Simulation summary

DFT-HSE06 run on Si3C (space group P-3m1, trigonal), +3% strain applied along the [11-20] axis finished: lowest zone-center optical phonon frequency (negative if imaginary) = 76.96 cm-1
PBEsol+DMFT run on ScVB4 (space group Immm) finished: largest lasting magnetic moment of any d shell in the paramagnetic regime = 0.121 Bohr magnetons, largest unscreened (instantaneous) d-shell local moment = 1.784 Bohr magnetons, ratio of the quasiparticle effective mass to the band mass = 1.172
DFT-HSE06 run on Zr3CuPtNiAl3 (space group P-6, hexagonal) finished: calculated energy band gap = 0.00 eV
DFT-r2SCAN run on 3R-silver indium oxide, -2.4% strain applied along the [1-100] axis finished: strain energy per atom = 3.803 meV/atom, uniaxial stress (tension positive) = -3.419 GPa
HSEsol run on tantalum indium sulfide TaInS2 (space group P-6m2, hexagonal), -1.2% strain applied along the [0001] axis finished: N(E) within ~0.2 eV of EF = 0.268 states/eV per atom, avg. Fermi velocity vF = 4.459 10⁵ m/s
DD-r2SCANH run on Ti2Pt2SiGe (space group P-4m2) finished: calculated energy band gap = 1.37 eV
vdW-DF2 run on TiPtTe4 (space group P-3m1) finished: N(E) within ~0.2 eV of EF = 0.557 states/eV per atom
HISS run on AuIn2 (space group Fm-3m), -0.8% uniaxial strain along [111] finished: mean atomic volume = 23.3 Å^3/atom; vs measured: unstrained AuIn2 (Fm-3m): volume = 22.91 Å³/atom (diffraction)
DFT-PBEsol run on Mg4STe3 (space group R3m, rhombohedral) finished: formation energy per atom = -0.93 eV atom⁻¹
DFT-r2SCAN run on KRb3AuICl2 (space group Pm) finished: mean atomic volume = 39.7 Å^3/atom
WC run on ZnSe (space group Fm-3m) finished: N(E) within ~0.2 eV of EF = 0.362 states/eV per atom, avg. Fermi velocity vF = 4.885 10⁵ m/s
DFT-PBEsol run on chalcostibite CuSbS2 (space group Pnma), +1.5% uniaxial strain along [100] finished: strain energy per atom = 1.347 meV/atom, uniaxial stress (tension positive) = 1.437 GPa
DFT-r2SCAN run on molybdenum tantalum niobium carbide MoTa4NbC6 (space group P3m1, trigonal) finished: mean atomic volume = 11.0 Å^3/atom
DFT (LDA) run on MgPd2Ag intermetallic (space group Fm-3m, cubic) finished: N(E) within ~0.2 eV of EF = 0.189 states/eV per atom, avg. Fermi velocity vF = 9.680 10⁵ m/s
r2SCAN+D3(BJ)-ATM+SOC run on CsKRb2Mg4Sb4 (space group I4mm) finished: formation energy per atom = -0.74 eV atom⁻¹
DFT-PBEsol run on LaZnPO (space group R-3m) (remark: doubtful) finished: mean electronic dielectric constant ε∞ = 8.932, isotropic average of the lattice thermal conductivity tensor at 300 K = 9.639 W/mK, basal-plane (⊥ c) lattice thermal conductivity at T = 300 K = 11.31 W/mK, c-axis component of the lattice thermal conductivity tensor at 300 K = 6.290 W/mK, average lattice thermal conductivity of the isotopically pure crystal at 300 K = 9.885 W/mK, static refractive index n(0) averaged over directions = 2.989
DFT-PBEsol run on LaWO4 (space group Cmmm) finished: mean atomic volume = 14.2 Å^3/atom
DFT-PBEsol run on zirconium hafnium aluminum carbide ZrHfAlC (space group P-3m1, trigonal), at the lattice parameters of ZrNbAlC finished: N(E) within ~0.2 eV of EF = 0.352 states/eV per atom
DFT-r2SCAN run on indium (space group P63/mmc, hexagonal), P63/mmc starting geometry (remark: doubtful) finished: avg. Fermi velocity vF = 10.88 10⁵ m/s
rev-vdW-DF2 run on SrMg2Sn2 (space group I4/mmm), +2.4% uniaxial strain along [110], other dimensions held finished: N(E) within ~0.2 eV of EF = 0.371 states/eV per atom, strain energy per atom = 2.659 meV/atom, uniaxial stress (tension positive) = 1.315 GPa
DFT-HSE06 run on NbCuZn intermetallic (space group P-6m2, hexagonal) finished: N(E) within ~0.2 eV of EF = 0.505 states/eV per atom, avg. Fermi velocity vF = 3.802 10⁵ m/s
PBEsol+DMFT run on Mg3RhGa2 intermetallic (space group Immm, orthorhombic), +2% strain applied along the [100] axis finished: largest lasting magnetic moment of any d shell in the paramagnetic regime = 0.062 Bohr magnetons, largest unscreened (instantaneous) d-shell local moment = 1.048 Bohr magnetons, ratio of the quasiparticle effective mass to the band mass = 1.039
DFT-r2SCAN run on Ti2S (space group P63/mmc) finished: N(E) within ~0.2 eV of EF = 0.691 states/eV per atom
DFT-PBEsol run on GaAl4P2As3 (space group I-4m2, tetragonal) finished: bulk elastic modulus = 77 GPa
DFT (LDA) run on tin bismuth sulfide SnBi4S7 (space group P-3m1, trigonal), uniaxial strain ∥ [11-20]: +2.4%, transverse dimensions constant finished: calculated minimum vertical band gap = 0.546 eV
DFT-PBEsol run on Pt2MgGa intermetallic (space group P4/mmm, tetragonal) (remark: without LO-TO splitting) finished: ω_max(Γ) = 289 cm-1
r2SCAN+rVV10 run on SrPbWO6 (space group P312) finished: mean atomic volume = 14.9 Å^3/atom
DFT-PBEsol run on MgCdGe2As4 (space group I-4, tetragonal) (remark: without LO-TO splitting) finished: ω_max(Γ) = 290 cm-1
DFT-PBEsol run on Ti2NbIr (space group P42/mmc) finished: ρ(300 K) = 52.6 μΩ-cm
DD-RSH-CAM run on barium aluminum gallium oxide Ba4AlGa3O10 (space group Fmm2, orthorhombic) finished: calculated energy band gap = 4.04 eV
GFN1-xTB (tight binding) run on Ti2Mo2S5Se3 (space group P3m1, trigonal), [11-20], [1-100] shear strain component = +1.12% finished: strain energy per atom = 0.291 meV/atom, shear stress σs = 0.442 GPa
DFT-PBEsol run on Mg2ZrLi intermetallic (space group P4/mmm, tetragonal), at the lattice parameters of Mg2ZrCu finished: e-ph resistivity at 300 K (I ∥ ab) = 17.88 μΩ-cm, ρc (phonon-limited, 300 K) = 49.39 μΩ-cm, λep = 0.571, electron MFP at 300 K = 5.787 nm